1. Ba1 Ca1 Mo4 O8 (space group No. 38): r2SCAN atomic volume 11.9 Å³ per atom
2. C3 Si2 (space group No. 119): PBEsol atomic volume 9.4 Å³ per atom
3. Lu3 Sc1 Zr2 (space group No. 189): SevenNet-l3i5 (machine-learned potential) atomic volume 26.0 Å³ per atom
4. γ-Ge3N4 (space group No. 227): PBEsol atomic volume 10.0 Å³ per atom
5. layered alpha-LiAlO2: r2SCAN atomic volume 8.0 Å³ per atom [expt.: LiAlO2 (P41212): volume 10.43 Å³/atom (345 K, diffraction)]
6. Al3 In1 P4 (space group No. 25): PBEsol+D3(BJ) atomic volume 21.3 Å³ per atom
7. Al1 Ga1 In3 P5 (space group No. 44): r2SCAN atomic volume 23.5 Å³ per atom
8. Be1 Se1 Te1 Zn1 (space group No. 160): HSE06 atomic volume 22.9 Å³ per atom
9. Co2SbAsS2 (space group P21): SCAN0 atomic volume 15.3 Å³ per atom
10. Pt2AgCu3 (space group P4/mmm): r2SCAN+D3(BJ) atomic volume 13.5 Å³ per atom
11. Ba2 Ca6 La3 Sr1 (space group No. 107), (110) in-plane biaxial strain of +3%: optB88-vdW (remark: doubtful: it relaxed to a cell whose proportions differ from the given one's by over 8%) atomic volume 42.5 Å³ per atom
12. Se4 Te1 Zn5 (space group No. 160): SevenNet-0 (machine-learned potential) atomic volume 24.7 Å³ per atom
13. Al4 As4 B1 Sb1 (space group No. 44): PBEsol atomic volume 22.1 Å³ per atom
14. Hf1 O8 W2 (space group No. 164): r2SCAN+rVV10 (remark: doubtful: it relaxed to a cell whose proportions differ from the given one's by over 8%) atomic volume 15.4 Å³ per atom
15. Fe1 Ni1 Pt2 (space group No. 123), (001) in-plane biaxial strain of +0.5%: EAM (force field) atomic volume 12.7 Å³ per atom
16. C3 Hf1 Ti2 (space group No. 164), at 10 GPa: HSE06 atomic volume 12.4 Å³ per atom